{"compound": "YCo2In", "space_group": "P6_3/mmc", "method": "MACE-MPA-0 (machine-learned potential)", "volume [Å³/atom]": 17.9}
{"compound": "Cs3AuGe4", "space_group": "Pmmn", "system": "under biaxial strain of +1.2% in the (001) plane", "method": "MACE-MPA-0+D3(BJ) (machine-learned potential)", "volume [Å³/atom]": 36.6, "measured": "unstrained Cs3AuGe4 (Pmmn): volume = 35.69 Å³/atom (diffraction)"}
{"compound": "Y3GaSe2", "space_group": "Immm", "system": "under 1.5 GPa", "method": "PET-MAD-S 1.6 (machine-learned potential)", "volume [Å³/atom]": 24.5}
{"compound": "SrPbH2O2ClBr", "space_group": "P3m1", "system": "+1.6% [11-20] uniaxial strain", "method": "LDA", "volume [Å³/atom]": 18.2}
{"compound": "Mo4Co3Ir", "space_group": "Pmm2", "system": "under 2 GPa", "method": "PET-OMat-S (machine-learned potential)", "volume [Å³/atom]": 13.4}
{"compound": "Mo2ReSSe5", "space_group": "Cm", "method": "r²SCAN+D3(BJ)", "volume [Å³/atom]": 19.8}
{"compound": "Fe2MnPt", "space_group": "Fm-3m", "method": "rVV10", "volume [Å³/atom]": 13.5}
{"compound": "TiHf2NbO8", "space_group": "Cm", "system": "-2.4% uniaxial strain along [001]", "method": "SevenNet-l3i5 (machine-learned potential)", "volume [Å³/atom]": 13.4}
{"compound": "C5H5Br2N", "space_group": "Pca2_1", "method": "HSE06+D3(BJ)", "volume [Å³/atom]": 13.1, "measured": "volume = 13.58 Å³/atom (297 K, diffraction)"}
{"compound": "Ca2CuF8", "space_group": "C2/m", "method": "PBEsol", "volume [Å³/atom]": 12.9}
{"compound": "Sr2LuFeO6", "space_group": "Fm-3m", "system": "-2% biaxial strain in the (001) plane", "method": "PBEsol", "remark": "not the ground state", "volume [Å³/atom]": 12.2}
{"compound": "In2ZnTe2", "space_group": "P2_1/m", "method": "PBEsol", "volume [Å³/atom]": 27.8}